* Rb₄Au₇Sn₂ [R3̄m]: PBE a-axis length 6.957 Å, cell length c 29.54 Å, ρ_calc 7.878 g/cc, mean nearest-neighbour distance 2.974 Å, shortest Au nearest-neighbour distance 2.654 Å, longest Au bond length in the first coordination shell 2.813 Å; vs expt.: a = 6.801, c = 29.09 Å (single crystal, single-crystal X-ray diffraction)
* CoAg [R3̄m], without spin polarization: PBEsol a-axis length 2.658 Å, cell length c 13.07 Å, ρ_calc 10.39 g/cc, mean nearest-neighbour distance 2.658 Å
* CoB [Pnma], at 2.5 GPa: r2SCAN a-axis length 5.100 Å, b-axis length 3.037 Å, cell length c 3.878 Å, ρ_calc 7.711 g/cc, mean nearest-neighbour distance 1.947 Å, shortest Co nearest-neighbour distance 2.061 Å; vs expt.: CoB (Pnma): a = 5.247, b = 3.045, c = 3.954 Å (Guinier powder XRD, on the paper's own axes); CoB (orthorhombic, Pnma) at ambient pressure: density 7.25 g/cm³
* YLaSiGeO7 [P1]: PBEsol a-axis length 4.821 Å, b-axis length 5.794 Å, cell length c 5.851 Å, ρ_calc 4.705 g/cc, mean nearest-neighbour distance 1.796 Å, shortest La nearest-neighbour distance 2.331 Å
* Pt4GeSi3 [Pm]: PBE a-axis length 5.709 Å, b-axis length 3.648 Å, cell length c 6.052 Å, ρ_calc 12.35 g/cc, mean nearest-neighbour distance 2.446 Å, conventional unit-cell parameter β 90.16 °
* Sr6CN2Te [P4/mmm], at 1.5 GPa: PBEsol a-axis length 4.959 Å, cell length c 9.997 Å, ρ_calc 4.683 g/cc, mean nearest-neighbour distance 2.678 Å, shortest Sr nearest-neighbour distance 2.480 Å, longest Sr bond length in the first coordination shell 2.519 Å
* KLaSn₂O₆ [P4/mmm]: PBE a-axis length 4.095 Å, cell length c 8.260 Å, ρ_calc 6.132 g/cc, mean nearest-neighbour distance 2.209 Å, shortest O nearest-neighbour distance 2.033 Å, longest O bond length in the first coordination shell 2.097 Å
* PtCu₃ [Pm3̄m]: PBEsol a-axis length 3.662 Å, ρ_calc 13.04 g/cc, mean nearest-neighbour distance 2.590 Å; vs expt.: a = 3.682 Å (ordered Cu3Au type)
* Mo₄SSe₇ [P3m1], (0001) biaxial strain, ε = -1.5%: PBE+D3(BJ) a-axis length 3.212 Å, cell length c 25.45 Å, ρ_calc 7.074 g/cc, mean nearest-neighbour distance 2.498 Å, shortest Mo nearest-neighbour distance 2.405 Å, longest Mo bond length in the first coordination shell 2.524 Å
* A15 V₃Ge [Pm3̄n]: r2SCAN a-axis length 4.740 Å, ρ_calc 7.032 g/cc, mean nearest-neighbour distance 2.440 Å; vs expt.: a = 4.769 Å (beta-W type (A15), X-ray diffraction)
* Pb₂SnTiO₆ [P4mm], under an applied pressure of 12 GPa: PBEsol a-axis length 3.922 Å, cell length c 7.892 Å, ρ_calc 9.260 g/cc, mean nearest-neighbour distance 2.061 Å, shortest Sn nearest-neighbour distance 1.977 Å, longest Sn bond length in the first coordination shell 2.113 Å
* thenardite (Na2SO4) [Fddd], +3% uniaxial strain along [100]: LDA a-axis length 5.935 Å, b-axis length 9.468 Å, cell length c 12.01 Å, ρ_calc 2.797 g/cc, mean nearest-neighbour distance 1.709 Å, shortest Na nearest-neighbour distance 2.269 Å; vs expt.: Na2SO4 (Fddd): a = 5.868, b = 9.829, c = 12.302 Å (diffraction, on the paper's own axes); unstrained Na2SO4 (thenardite, Fddd): density 2.698 g/cm³